Calculated properties

CaLaMn2O6 (Pmn21) was studied in r²SCAN+U, where its Ca 3d projected DOS at the Fermi level (states/eV per Ca atom) equals 0.006, its La 5d projected DOS at the Fermi level (states/eV per La atom) equals 0.007, its La 4f projected DOS at the Fermi level (states/eV per La atom) equals 0.003, its Mn 3d projected DOS at the Fermi level (states/eV per Mn atom) equals 0.36 and its O 2p projected DOS at the Fermi level (states/eV per O atom) equals 0.079.

Within DFT-r2SCAN, Au5Ba8 (C2/m) is found to have a mean atomic volume of 46 Å³ per atom.

RhPt9Al2 (P4/mmm) was studied in DFT-r2SCAN, where its shortest Pt–Al distance equals 2.74 Å, its distance between nearest platinum atoms equals 2.75 Å and its shortest Rh–Pt distance equals 2.76 Å.

Within DFT-r2SCAN, the 121Sb Mössbauer spectrum of AgS3SbSr (P21/m) is found to have a Sb Mössbauer shift δ (w.r.t. InSb) of -8.39 mm/s, a Sb Mössbauer quadrupole coupling constant e²qQ of 5.29 mm/s, a main component Vzz of the EFG tensor at Sb of -12.1 ×10²¹ V/m² and an electric field gradient asymmetry η at the antimony nucleus of 0.03.

Within DFT-r2SCAN, cobalt pentlandite (Co9S8) is found to have a real part of the dielectric function at 633 nm of 7.0 and an ε2 at 633 nm of 28.

SrLa2TiN4 (Cmcm) was studied in DFT-r2SCAN, where its electron occupation of the 5d subshell per lanthanum atom equals 1.5, its mean energy of the filled lanthanum 5d states measured from the valence band edge equals -1.86 eV, its electron occupation of the 4f subshell per lanthanum atom equals 0.2, its mean energy of the filled lanthanum 4f states measured from the valence band edge equals -1.18 eV, its electron occupation of the 3d subshell per titanium atom equals 2.3 and its mean energy of the filled titanium 3d states measured from the valence band edge equals -2.23 eV.

Br6InMgRb (P-31c) was studied in r²SCAN+rVV10, where its main component Vzz of the EFG tensor at Br equals 21.1 ×10²¹ V/m², its electric field gradient asymmetry η at the bromine nucleus equals 0.84, its Br quadrupolar coupling constant CQ (absolute value) equals 157 MHz and its max. NQR freq. (Br) equals 87.4 MHz.

Sr2AmNbO6 (P21/c) was studied in DFT-r2SCAN, where its shortest Nb–O distance equals 2.00 Å, its shortest Am–O distance equals 2.31 Å and its shortest Sr–O distance equals 2.51 Å.

Br6Cs2GeMn (Fm-3m) was studied in r²SCAN+U+rVV10, where its average partial charge on cesium by Bader partitioning equals 0.86 e, its average partial charge on manganese by Bader partitioning equals 1.35 e, its average partial charge on germanium by Bader partitioning equals 1.04 e and its average partial charge on bromine by Bader partitioning equals -0.68 e.

Ba3ClGaSe4 (Pnma) was studied in DFT-HSE06, where its computed VBM–CBM gap equals 3.7 eV.

Within HSE06 + spin-orbit coupling, β-AuSe (C2/m) is found to have a largest principal hole effective mass of 1.0 m₀, a hole DOS mass mdh of 0.65 m₀ and a NV (300 K) of 1.3e+19 per cm³.

Within r²SCAN+rVV10, C6H14N8NiO2 (P21/c) is found to have a mean atomic volume of 9 Å³ per atom. Measurements on it find a volume of 8.97 Å³/atom (100 K, diffraction).